First-principles data

TmAg2In in Fm-3m by r2SCAN meta-GGA → average volume per atom 20.3 Å3/atom [lab value: volume 20.24 Å³/atom (diffraction)]
NiCaAs in I4_1md by r2SCAN meta-GGA → bulk modulus K 86 GPa
Bi3ScSe6 in P21/m by r2SCAN+rVV10 → hull distance 85 meV per atom, energy of cohesion 3.54 eV per atom, calculated density 6.95 g cm⁻³, heat of formation with spin-orbit effects included -0.665 eV per atom
luzonite-type Ga3InAs4 by r2SCAN+rVV10 → m*_DOS (electrons) 0.045 m0, conduction band effective density of states Nc at 300 K 2.4e+17 per cm³, energy offset of the second conduction band from the first 1.02 eV, effective hole mass 0.41 m0, hole density-of-states effective mass 1.4 m0, effective density of states at the valence band edge at 300 K 4.1e+19 per cm³
V2SrNa2O7 in R32 by HSE06 hybrid DFT → calculated bandgap energy 5.17 eV
Ag3O4 in P2_1/c by r2SCAN meta-GGA → average Bader volume per Ag atom 14.7 Å^3, average Bader volume per O atom 11.8 Å^3
UBr2F2 in C2/m by r2SCAN+rVV10 shifted to the HSE06 gap → long-wavelength refractive index 1.78, optical permittivity ε_opt 3.17, n(589 nm) 1.83, zero-frequency electronic birefringence Δn(0) 0.309, 589 nm birefringence 0.352, Abbe number 20
Cs2PaF7 in C2/c by r2SCAN meta-GGA → mean Bader effective charge QB of Cs 0.94 e, mean Bader effective charge QB of Pa 3.32 e, mean Bader effective charge QB of F -0.74 e
C4H14N2O6S2Zn in C2/c by r2SCAN+rVV10 → C 2p orbital occupancy per atom 3.0, C 2p-band center vs. VBM (occupied states) -5.13 eV, O 2p orbital occupancy per atom 5.0, O 2p-band center vs. VBM (occupied states) -3.46 eV, S 3p orbital occupancy per atom 2.1, S 3p-band center vs. VBM (occupied states) -5.12 eV
Rh2Ni5Cr2 in P-1 by r2SCAN meta-GGA → resistivity–mean free path product along the worst axis 15.7 ×10⁻¹⁶ Ω m², current spin polarization 7 %
PtIr2Mg3Y3 in P-62m, 193Ir Mössbauer parameters by r2SCAN meta-GGA → isomeric shift of iridium referred to Ir metal 2.17 mm/s
Am2Ge2O7 in Fd-3m by r2SCAN meta-GGA → hull distance 0.0 meV per atom, energy of cohesion 5.45 eV per atom, calculated density 9.57 g cm⁻³, heat of formation with spin-orbit effects included -2.540 eV per atom
Pt4Pd5Sc4 in I4/m by r2SCAN meta-GGA → λ_dip (reflectance) 530 nm, reflectivity at the dip 49 %
La6As2P3S in C2/m by r2SCAN+rVV10 → mean Bader effective charge QB of La 1.69 e, mean Bader effective charge QB of As -1.69 e, mean Bader effective charge QB of P -1.77 e, mean Bader effective charge QB of S -1.44 e
ZrNiB4 in Pbam by r2SCAN meta-GGA → average interband ε₂ between 800 and 2500 nm 34
NaCdInF6 in P42nm by r2SCAN meta-GGA → m*_DOS (electrons) 0.52 m0, conduction band effective density of states Nc at 300 K 9.5e+18 per cm³, energy offset of the second conduction band from the first 1.37 eV, effective hole mass 3.2 m0, hole density-of-states effective mass 15 m0, effective density of states at the valence band edge at 300 K 1.4e+21 per cm³
Al3CoNb3Ge2 in P-62m by r2SCAN meta-GGA → imaginary part of the interband dielectric function at 0.5 eV 46, imaginary part of the interband dielectric function at 0.75 eV 37, imaginary part of the interband dielectric function at 1 eV 38, imaginary part of the interband dielectric function at 1.25 eV 42, imaginary part of the interband dielectric function at 1.5 eV 40, imaginary part of the interband dielectric function at 2 eV 25
Co2Ca3Si4O14 in C2/c by r2SCAN+U shifted to the HSE06 gap → photon energy hν at the 1 per micron onset of direct absorption 2.87 eV, calculated excess of the optical onset over the energy gap 0.01 eV, photon energy hν at the 10 per micron onset of direct absorption 3.04 eV, direct optical absorption coefficient α at λ = 589 nm 0.00 per μm, limiting efficiency of a 0.5-micrometre-thick solar cell based on the direct absorption spectrum 6.0 %
Cm6TeO12 in R-3 by r2SCAN meta-GGA → B/G 2.25, longitudinal wave velocity 4.58 km s⁻¹, shear-wave speed cs 2.42 km s⁻¹, mean sound velocity vm 2.70 km s⁻¹, Debye temp. 327 K, κL,min 0.86 W m-1 K-1
C19H13BrO3S in P-1 by r2SCAN+rVV10 → mean Bader effective charge QB of C 0.02 e, mean Bader effective charge QB of H 0.08 e, mean Bader effective charge QB of O -1.31 e, mean Bader effective charge QB of S 2.67 e, mean Bader effective charge QB of Br -0.12 e
CaMnC2O6 in R-3 by r2SCAN+U → average spin moment per Mn atom including induced moments 5 Bohr magnetons
V2CrSr3O9 in P-3m1 by r2SCAN+U → imaginary part of the interband dielectric function at 0.5 eV 3.7, imaginary part of the interband dielectric function at 0.75 eV 3.0, imaginary part of the interband dielectric function at 1 eV 0.81, imaginary part of the interband dielectric function at 1.25 eV 0.21, imaginary part of the interband dielectric function at 1.5 eV 0.01, imaginary part of the interband dielectric function at 2 eV 0.11
NiBiAs in Pmn21 by r2SCAN meta-GGA → CIE 1976 lightness 83, a* 0.00, b* 2, CIELAB chroma 2
Ca3P14 in P21/c by r2SCAN meta-GGA → elastic tensor component C46 7.9 GPa